First-principles data

Crystal & Symmetry & Case & Method & Remark & Result & expt. \\
\hline
(100) defect chalcopyrite cadmium gallium sulfide surface & I-4, tetragonal & - & r2SCAN & - & surface energy σ 0.6 J/m2 & - \\
cubic ordered W$_{0.25}$Mo$_{0.75}$ & Fm-3m, cubic & - & G0W0 from r2SCAN & - & G0W0 quasiparticle lifetime of electrons 2 eV above the Fermi level 12.3 fs; λ$_{IMFP}$ of electrons at an energy of 2 eV (G0W0) 6.1 nm; λ$_{IMFP}$ of electrons at an energy of 5 eV (G0W0) 1.6 nm; G0W0 quasiparticle lifetime of holes 2 eV below the Fermi level 14.6 fs; inelastic mean free path (IMFP) of 2 eV holes from G₀W₀ 7.5 nm & - \\
CuIn2PS2 & I-4m2 & - & r2SCAN & - & κ$_{ph}$,a (300 K, r2SCAN BTE) 8.74 W m⁻¹ K⁻¹; lattice contribution to the thermal conductivity along b at room temperature (Boltzmann transport, r2SCAN meta-GGA) 8.74 W m⁻¹ K⁻¹; lattice contribution to the c-axis thermal conductivity at room temperature from Boltzmann transport theory at the r2SCAN level 6.56 W m⁻¹ K⁻¹; thermal-conductivity-weighted median phonon mean free path at room temperature from r2SCAN BTE calculations 183.8 nm; isotopically pure average lattice thermal conductivity at room temperature (r2SCAN, BTE) 8.04 W m⁻¹ K⁻¹; Γ$_{4ph}$/Γ$_{total}$ of heat-carrying phonons at room temperature (r2SCAN, BTE) 20.0 % & - \\
hexagonal Bi$_2$Mn$_2$ORa$_2$ & P6$_3$/mmc, hexagonal & - & r2SCAN+rVV10 & - & largest local moment 3.71 μ_B; spontaneous magnetization 0.00 T; E(lowest non-FM order) − E(FM) -78 meV per magnetic atom & - \\
ZrNiGa & P-62m & - & r2SCAN & - & computed band gap 0.0 eV & - \\
Ni2Pd & Immm & (015) surface & r2SCAN & - & surface energy σ 1.9 J/m2 & - \\
tetragonal AlCuZr$_4$ & I422, tetragonal & - & r2SCAN & - & rigidity modulus 31 GPa; modulus of elasticity in tension 84 GPa & - \\
MgHg3Se4 & P-43m & (210) surface & r2SCAN & - & surface energy σ 0.2 J/m2 & - \\
NaCl-type zinc monoselenide & - & - & r2SCAN & - & rigidity modulus 41 GPa; modulus of elasticity in tension 105 GPa & ZnSe (F-43m): shear modulus 29.1 GPa; ZnSe (cubic, F-43m): Young's modulus 67.2 GPa \\
rhombohedral As$_3$Y$_4$ & R-3m, rhombohedral & - & r2SCAN+rVV10 & - & net spin moment 0.0 μ_B/atom & - \\
Pd2InAl & P4/mmm & - & PBEsol & - & theoretical density 9.43 g/cc; energy above the lowest-energy combination of other phases 8 meV per atom; density of states at the Fermi energy 0.32 per eV per atom & - \\
tetragonal strontium dioxide & I4/mmm, tetragonal & temperature: 300 & Boltzmann equation in PET-MAD, on a structure that the potential relaxed and DFT didn't & - & avg. phonon linewidth/frequency (300 K, BTE, ML potential) 40.34 % & - \\
cubic Li$_3$NbS$_4$ & P-43m, cubic & - & r2SCAN+rVV10 & - & net spin moment 0.0 μ_B/atom & - \\
CaCd2O3 & Cmcm & - & r2SCAN & - & theoretical density 5.55 g/cc; energy above the lowest-energy combination of other phases 69 meV per atom; cohesive energy per atom 3.97 eV atom⁻¹ & - \\
hexagonal vanadium digermanide & P6$_2$22, hexagonal & - & r2SCAN & - & net spin moment 0.1 μ_B/atom & - \\
(001) tetragonal BS$_4$Y$_5$ surface & I4/m, tetragonal & - & r2SCAN & - & surface energy σ 0.8 J/m2 & - \\
monoclinic BiInS$_2$ & P2$_1$/m, monoclinic & - & r2SCAN+rVV10 & - & visible light transmittance of a film 10 nm thick 43 %; −ε$_1$/ε$_2$ at 633 nm 0.00; reflectance (633 nm) 35 %; polarised reflectance contrast ΔR at 633 nm 5 points; average interband ε$_2$ from 800 to 2500 nm 1.6; mean absorption cross section per unit volume of a small sphere in water at wavelengths from 700 to 1350 nm 1.49 μm² per μm³ & - \\
orthorhombic Ag$_3$Se$_2$TaTe$_2$ & Cmm2, orthorhombic & - & HSE06 & - & computed minimum direct band gap 2.49 eV; computed band gap in the presence of spin-orbit coupling 1.88 eV & - \\
rhombohedral Au$_8$Bi$_3$Sr & R3m, rhombohedral & - & r2SCAN+rVV10 & - & formation energy from the elements -0.2 eV atom⁻¹ & - \\
triclinic BaCa$_3$La$_2$O$_{12}$Sb$_2$ & P1, triclinic & - & r2SCANh & - & computed minimum direct band gap 5.76 eV; theoretical density 5.73 g/cc; energy above the lowest-energy combination of other phases 5 meV per atom & - \\
SrAg4Cd & Cmmm & (221) surface & r2SCAN & - & vacuum work function 3.4 eV & - \\
Tl2In & Cmmm & - & r2SCAN & - & theoretical density 10.03 g/cc; energy above the lowest-energy combination of other phases 32 meV per atom; cohesive energy per atom 2.16 eV atom⁻¹; density of states at the Fermi energy 0.44 per eV per atom & - \\
Fe5Al2Si & I4/mmm & (101) surface & r2SCAN & perhaps lowered by a distortion & surface energy σ 1.9 J/m2 & - \\
Fe2Al9 & P21/c & (111) surface & r2SCAN & - & surface energy σ 1.3 J/m2 & - \\
(112) tetragonal FeGa surface & P4/mmm, tetragonal & - & r2SCAN & - & surface energy σ 1.4 J/m2 & - \\
2H-tungsten(IV) sulfide & P6$_3$/mmc, hexagonal & - & HSE06 with spin-orbit coupling where it matters, at 300 K & - & HSE06 electron DOS mass 1.82 m_0 & - \\
infinite-layer CaCuO$_2$ & - & - & r2SCAN+U & - & phonon mean free path at 50% cumulative lattice thermal conductivity at room temperature (BTE, r2SCAN+U) 9.6 nm; four-phonon contribution to the total scattering rate of heat-carrying phonons at room temperature (BTE, r2SCAN+U) 15.0 %; normalised phonon thermal conductivity κ$_{ph}$/κ$_{ph}$,bulk at grain size d = 50 nm and T = 300 K (r2SCAN+U) 73.5 % & - \\
Al2O3 & R-3c & - & a learned potential, at 300 K with vibrations, on a structure that the potential relaxed and DFT didn't & - & MLIP atomic volume at room temperature with phonon contributions 8.50 Å^3/atom & volume 8.53 Å³/atom (diffraction) \\
beta-gallium oxide hydroxide & - & - & phonons at Γ and the response to a field (r2SCAN+rVV10) & - & static dielectric constant ε$_s$ (AMSET input) 11.7; effective polar optical phonon energy 78 meV & - \\
monoclinic Pt$_5$Se$_2$ & C2/c, monoclinic & - & r2SCAN & - & net spin moment 0.0 μ_B/atom & - \\
Ca6TiO8 & Fm-3m & - & r2SCAN+rVV10 & - & rigidity modulus 80 GPa; modulus of elasticity in tension 195 GPa & - \\
hexagonal In$_3$Ir$_2$Sc$_3$ & P-62m, hexagonal & - & the bands' velocities (r2SCAN, with PBEsol's spin-orbit correction) & - & Drude plasma energy at the r2SCAN level, with any correction for the spin-orbit interaction 4.20 eV & - \\